Computed values

With PET-OMat-S (machine-learned potential), we obtain for VNiSi [F-43m] a shear modulus (Hill average) of 72.45 GPa, a Young's modulus (Hill average) of 188.5 GPa, an elastic constant C11 of 237.7 GPa, an elastic constant C12 of 118.1 GPa, an elastic constant C44 of 82.32 GPa and a Poisson's ratio (Hill average) of 0.301.
With PET-OMat-S (machine-learned potential), we obtain for intermetallic Mn3Pt [Pm-3m, cubic] (remark: not the ground state) a shear modulus (Hill average) of 86.02 GPa, a Young's modulus (Hill average) of 226.7 GPa, an elastic constant C11 of 281.2 GPa, an elastic constant C12 of 170.2 GPa, an elastic constant C44 of 115.3 GPa and a Poisson's ratio (Hill average) of 0.318.
With PET-OMAD-S (machine-learned potential), we obtain for SiGe [R-3m, rhombohedral] a shear modulus (Hill average) of 44.63 GPa, a Young's modulus (Hill average) of 112.0 GPa, an elastic constant C11 of 143.7 GPa, an elastic constant C12 of 46.82 GPa, an elastic constant C13 of 38.72 GPa and an elastic constant C33 of 150.3 GPa.
Calculations on ZrWGe2Si2 [C2, monoclinic] with PET-OMat-S (machine-learned potential) yield a shear modulus (Hill average) of 103.4 GPa, a Young's modulus (Hill average) of 251.7 GPa, a Poisson's ratio (Hill average) of 0.217, a longitudinal speed of sound in a polycrystal of 5.870 km/s, a transverse speed of sound in a polycrystal of 3.529 km/s and an elastic Debye temperature of 462.3 K.
Experiment gives InAs (F-43m) a shear modulus of 28 GPa and a Young's modulus of 74 GPa. With PBEsol+D3(BJ), we obtain for wurtzite InAs [P63mc] a shear modulus (Hill average) of 25.46 GPa, a Young's modulus (Hill average) of 66.86 GPa, an elastic constant C11 of 95.97 GPa, an elastic constant C12 of 45.97 GPa, an elastic constant C13 of 34.84 GPa and an elastic constant C33 of 113.3 GPa.
Calculations on AgSbTi2O6 [R3, rhombohedral] with MACE-MPA-0 (machine-learned potential) yield a shear modulus (Hill average) of 12.87 GPa, a Young's modulus (Hill average) of 34.48 GPa, an elastic constant C11 of 144.6 GPa, an elastic constant C12 of 53.19 GPa, an elastic constant C13 of 16.71 GPa and an elastic constant C33 of 18.02 GPa.
With PET-OMat-S+D3(BJ) (machine-learned potential), we obtain for InGa5Al2P8 (indium gallium aluminum phosphide) [Cm, monoclinic] a shear modulus (Hill average) of 44.93 GPa, a Young's modulus (Hill average) of 113.6 GPa, a Poisson's ratio (Hill average) of 0.265, a Vickers hardness (empirical estimate) of 6.784 GPa, a longitudinal speed of sound in a polycrystal of 6.070 km/s and a transverse speed of sound in a polycrystal of 3.434 km/s.
Calculations on Zr5Al2C3 (zirconium aluminum carbide) [R-3m, rhombohedral] with SevenNet-l3i5 (machine-learned potential) yield a shear modulus (Hill average) of 73.25 GPa, a Young's modulus (Hill average) of 184.9 GPa, an elastic constant C11 of 237.3 GPa, an elastic constant C12 of 86.10 GPa, an elastic constant C13 of 81.03 GPa and an elastic constant C33 of 198.3 GPa.
Measurements on unstrained MgO (Fm-3m) find a shear modulus of 131 GPa and a Young's modulus of 315 GPa (ceramic, 293 K). Calculations on wurtzite MgO [P63mc] (on the lattice of ZnO) with PBEsol yield a shear modulus (Hill average) of 49.01 GPa, a Young's modulus (Hill average) of 130.0 GPa, an elastic constant C11 of 198.9 GPa, an elastic constant C12 of 102.4 GPa and an elastic constant C13 of 86.42 GPa.
Calculations on RuCo2PtSi8 (ruthenium cobalt platinum silicide) [P2/m, monoclinic] with MACE-MPA-0 (machine-learned potential) yield a shear modulus (Hill average) of 32.81 GPa, a Young's modulus (Hill average) of 92.32 GPa, a Poisson's ratio (Hill average) of 0.407, a longitudinal speed of sound in a polycrystal of 5.816 km/s, a transverse speed of sound in a polycrystal of 2.307 km/s and an elastic Debye temperature of 320.4 K.
When Se (P3121) is measured, the shear modulus is 9 GPa, the Young's modulus is 24 GPa, the C11 is 18.7 GPa (hexagonal, single crystal, 300 K), the C12 is 7.1 GPa (hexagonal, single crystal, 300 K) and the C13 is 25.2 GPa (trigonal, single crystal, 298 K). With PBEsol, we obtain for trigonal elemental selenium [P3121, trigonal] (remark: doubtful: it relaxed to a cell whose proportions differ from the given one's by over 8%) a shear modulus (Hill average) of 20.44 GPa, a Young's modulus (Hill average) of 50.03 GPa, an elastic constant C11 of 38.75 GPa, an elastic constant C12 of 10.74 GPa and an elastic constant C13 of 29.90 GPa.
Calculations on intermetallic Fe2CoNi [P-6m2, hexagonal] with MEAM (force field) yield a shear modulus (Hill average) of 70.13 GPa, a Young's modulus (Hill average) of 187.7 GPa, an elastic constant C11 of 291.4 GPa, an elastic constant C12 of 155.8 GPa, an elastic constant C13 of 127.0 GPa and an elastic constant C33 of 341.1 GPa.
With PET-OMat-S (machine-learned potential), we obtain for Mn2ZrTiO6 (manganese zirconium titanium oxide) [R3, rhombohedral] a shear modulus (Hill average) of 55.31 GPa, a Young's modulus (Hill average) of 146.9 GPa, an elastic constant C11 of 265.0 GPa, an elastic constant C12 of 139.7 GPa, an elastic constant C13 of 82.76 GPa and an elastic constant C33 of 184.2 GPa.
Calculations on RbO4I [F-43m, cubic] with MACE-MPA-0 (machine-learned potential) yield a shear modulus (Hill average) of 4.17 GPa, a Young's modulus (Hill average) of 11.17 GPa, an elastic constant C11 of 13.85 GPa, an elastic constant C12 of 10.33 GPa and an elastic constant C44 of 7.34 GPa.
With PBEsol, we obtain for Cs2NaYCl6 [Fm-3m] (on the lattice of Cs2NaLaCl6) a shear modulus (Hill average) of 8.33 GPa, a Young's modulus (Hill average) of 20.68 GPa, an elastic constant C11 of 26.91 GPa, an elastic constant C12 of 6.58 GPa and an elastic constant C44 of 7.28 GPa.
With PET-OMAD-S+D3(BJ) (machine-learned potential), we obtain for CsKSe (cesium potassium selenide) [F-43m, cubic] a shear modulus (Hill average) of 3.01 GPa, a Young's modulus (Hill average) of 8.55 GPa, an elastic constant C11 of 25.02 GPa, an elastic constant C12 of 14.01 GPa and an elastic constant C44 of 1.96 GPa.
Calculations on delta-gallium monoselenide with PBE+D3(BJ) yield a shear modulus (Hill average) of 19.64 GPa, a Young's modulus (Hill average) of 48.92 GPa, an elastic constant C11 of 93.05 GPa, an elastic constant C12 of 24.51 GPa and an elastic constant C13 of 10.98 GPa.
With PET-OMat-S (machine-learned potential), we obtain for YScN2 (yttrium scandium nitride) [C2/m, monoclinic] a shear modulus (Hill average) of 126.9 GPa, a Young's modulus (Hill average) of 303.7 GPa, a highest zone-centre vibration of the computed cell of 593.3 cm⁻¹, an energy relative to the Cm order of -3.749 meV/atom, a Poisson's ratio (Hill average) of 0.196 and a longitudinal speed of sound in a polycrystal of 8.116 km/s.
Calculations on Co4B3 (cobalt boride) [C2/c, monoclinic] with PET-OMat-S (machine-learned potential) yield a shear modulus (Hill average) of 96.34 GPa and a Young's modulus (Hill average) of 257.3 GPa.
Experimentally, Na (Im-3m) has a shear modulus of 1.7 GPa (295 K, acoustic), a Young's modulus of 6.8 GPa (bcc), a C11 of 7 GPa (bcc, single crystal, 298 K), a C12 of 6.22 GPa (single crystal, 299 K, low reliability), a C44 of 4.2 GPa (cubic, single crystal, 298 K, adiabatic) and a Poisson's ratio of 0.32 (polycrystal). With PET-MAD-S 1.6 (machine-learned potential), we obtain for bcc elemental sodium a shear modulus (Hill average) of 3.40 GPa, a Young's modulus (Hill average) of 9.02 GPa, an elastic constant C11 of 10.63 GPa, an elastic constant C12 of 7.75 GPa, an elastic constant C44 of 5.95 GPa and a Poisson's ratio (Hill average) of 0.327.
In experiments on NbO2 (tetragonal, I41/a), the shear modulus is 97.7 GPa (298 K, Hill average from single-crystal constants, ultrasonic pulse). With PET-OMat-S (machine-learned potential), we obtain for rutile niobium(IV) oxide [P42/mnm, tetragonal] a shear modulus (Hill average) of 94.20 GPa, a Young's modulus (Hill average) of 248.8 GPa, an elastic constant C11 of 316.3 GPa, an elastic constant C12 of 232.9 GPa, an elastic constant C13 of 163.8 GPa and an elastic constant C33 of 332.7 GPa.
With SevenNet-l3i5 (machine-learned potential), we obtain for CoNi3Ge8 (cobalt nickel germanide) [P4/mmm, tetragonal] a shear modulus (Hill average) of 14.69 GPa, a Young's modulus (Hill average) of 42.04 GPa, an elastic constant C11 of 123.9 GPa, an elastic constant C12 of 88.04 GPa, an elastic constant C13 of 93.00 GPa and an elastic constant C33 of 117.3 GPa.
With MACE-MPA-0 (machine-learned potential), we obtain for intermetallic Co2PtPd3Ni6 [Pmm2, orthorhombic] a shear modulus (Hill average) of 81.47 GPa, a Young's modulus (Hill average) of 214.6 GPa, a Poisson's ratio (Hill average) of 0.317, a longitudinal speed of sound in a polycrystal of 5.301 km/s, a transverse speed of sound in a polycrystal of 2.743 km/s and an elastic Debye temperature of 393.1 K.
With SevenNet-l3i5 (machine-learned potential), we obtain for Sr5Ag4Al [P4/mmm] a shear modulus (Hill average) of 13.44 GPa, a Young's modulus (Hill average) of 34.03 GPa, an elastic constant C11 of 42.17 GPa, an elastic constant C12 of 13.80 GPa, an elastic constant C13 of 15.69 GPa and an elastic constant C33 of 44.13 GPa.